Formula, Symmetry, Functional, Result, experiment
Na5Fe6Ge2As4, Cm, r²SCAN, largest site-resolved magnetic moment 2.94 μB, -
cubic Cs2TlAgCl6, -, r2SCAN+rVV10, formation energy per atom -1.55 eV atom⁻¹, -
LiBePO4, I-4, HSE06, computed direct gap Eg^dir 9.11 eV; mass per unit volume 2.65 g/cm³, -
monoclinic La2CuIrO6, "P2_1/c, no. 14", r²SCAN, largest site-resolved magnetic moment 0.58 μB; abs((N_↑ − N_↓)/(N_↑ + N_↓)) at EF 100 %, "La2CuIrO6 (triclinic double perovskite, P-1): ordered moment = 0.69 μB (for Cu, 1.6 K, neutron powder diffraction)"
orthorhombic EuPdSb, "Pnma, no. 62", PBE, average volume per atom 24.0 Å3/atom, -
tetragonal Ni6CuAl, "P4/mmm, no. 123", r²SCAN, magnetic moment per atom 0.36 μ_B/atom, -
KCu2Se2, I4/mmm, r²SCAN, formation energy per atom -0.65 eV atom⁻¹, -
CuTe2Cl, P21/c, r2SCAN+rVV10, mass per unit volume 5.40 g/cm³; ΔE vs. competing phases -46 meV per atom; cohesive energy 2.98 eV atom⁻¹, -